crystal	space group	case	measured	theory	remark	magnetic moment [μB per atom]
CoCuAl2	P4/mmm	in the TiCuAl2 lattice	-	PBEsol+SOC	-	0.1
FePd2Cu	P4/mmm	uniaxial strain ∥ [001]: -0.75%	-	HISS	doubtful: it relaxed to a cell whose proportions differ from the given one's by over 8%	0.9
HfMnGe	P-62m	-	-	optB88-vdW	-	0.8
Co2Si	Fm-3m	+2% equibiaxial strain in (001)	-	r²SCAN+rVV10	-	0.4
Mg3Pt6CoNi2	C2/m	-	-	DFT (LDA)	doubtful	0.3
B2 CoFe	Pm-3m	-	saturation moment per atom 2.42 μB (ordered alloy)	PBEsol+SOC	-	2.2
Ni3AgN	Pm-3m	-	-	DFT (LDA)	-	0.0
TbMn2B2	I4/mmm	-	-	DFT-PBEsol	not the ground state	1.6
AuMn2Zn	I-4m2	-	-	DFT-PBEsol	not the ground state	1.8
HfV2S4Se2	P-3m1	in the HfZr2S4Se2 lattice	-	DFT-r2SCAN	-	0.2
MoVSe4	P-6m2	-	-	DFT-HSE06	-	0.2
corundum-type V2O3	R-3c	-1.2% equibiaxial strain in (10-10)	-	OFR2	-	0.8
LuNiF6	R-3	-	-	TM	-	0.1
EuOH	R-3m	-	-	DFT-HSE06	-	2.0
YCo4Ga	F-43m	uniaxial strain ∥ [001]: -3%	unstrained YCo4Ga (alloy, P6/mmm): saturation moment per atom 0.7167 μB (4 K, magnetisation to 9 T)	LDA+SOC	-	0.7
MnS	I-4m2	-	-	r²SCAN0	-	0.0
CaMn2As2	P-3m1	+3% equibiaxial strain in (0001)	-	DFT-HSE06	not the ground state	2.0
SrInFeF6	P3m1	-	-	DFT-HSE06	-	0.6
Ba3VSe5	I4/mcm	-	-	EV93	-	0.1
Pb2Fe2OS2F2	I4/mmm	in the Ba2Fe2OS2F2 lattice	-	DFT (LDA)	-	0.9
SrRuTeO6	P312	at a pressure of 20 GPa	-	DFT-r2SCAN	-	0.2
WFeCoSi	F-43m	-	-	DFT (LDA)	-	0.5
AgNi2AlO4	I-42m	+2.4% biaxial strain in the (110) plane	-	DFT-PBEsol	-	0.5
YZrCu2	Fm-3m	-	-	TM	doubtful	0.2